Sr2MnFeO6 (P3m1) by r2SCAN+U => magnetic moment per atom 0.40 μB/atom
Na2HfBr6 (R-3) by HSE06 hybrid DFT => calculated bandgap 4.40 eV
Cu Σ5(310) STGB with C–Sc co-segregation by PBE => grain boundary formation energy -0.693 J/m2, energy of segregation -1.03 eV per solute, grain boundary excess volume per unit area 1.22 Å
Si: the Si(001) surface with 6 O added, structure daba5d by PBEsol => energy difference ΔE with respect to the starting configuration -0.16 eV
(111) Pt5AgP surface (P4/mmm) by r2SCAN+rVV10 => surface energy γ 1.78 J/m2
CsY2CuO4 (P-6m2) by r2SCAN+rVV10 => atomic volume 16.7 Å³ per atom
Hf (P6/mmm) by r2SCAN meta-GGA => atomic volume 22.1 Å³ per atom [experimental value: Hf (P63/mmc): volume 22.35 Å³/atom (diffraction)]
V2MoO8 (Pc) by r2SCAN+rVV10 => atomic volume 12.9 Å³ per atom [experimental value: V2MoO8 (Cmm2): volume 13.18 Å³/atom (diffraction)]
LaYAl2O6 (R32) by r2SCAN meta-GGA => atomic volume 10.6 Å³ per atom
BaTh4IrPt4 (Cmcm), (010) surface by r2SCAN+rVV10 => work function φ 2.36 eV
Ga3InAs4 structure under an imposed strain of +1.2% by golden rule on k·p from HSE with spin-orbit coupling, exact exchange interpolated by composition => band-to-band radiative recombination coefficient B 1.17 10⁻¹⁰ cm³/s
Ra3Ac4O9 (R3), element: O, temperature: 1200, vacancies: 2 by PET-MAD corrected by r2SCAN, by classical dynamics (remark: an upper limit) => log10 of the O tracer diffusion coefficient (or its upper bound) at 1200 K with 2% O vacancies, from MD with a DFT-corrected potential -6.07 cm²/s, logarithm of the oxygen ion conductivity (or its upper limit) at 1200 K with 2% vacancies on the oxygen sublattice -0.76 log₁₀ of S/cm
IrIn2 (Fddd) by r2SCAN meta-GGA => magnetic moment per atom 0.00 μB/atom
SrSm2S2F4 (C2/m) by DFT (PBEsol) (remark: 4f moments left out) => magnetic moment per atom 0.00 μB/atom
Pb5Sn4Te10 (R-3m) by r2SCAN meta-GGA => magnetic moment per atom 0.00 μB/atom
Gd3Sc3Pd2Ag (P-62m) by DFT (PBE) => calculated density 7.07 g/cm^3, energy above the convex hull of competing phases 47 meV/atom, crystal binding energy relative to isolated atoms 4.16 eV per atom, density of states at the Fermi energy 1.24 per eV per atom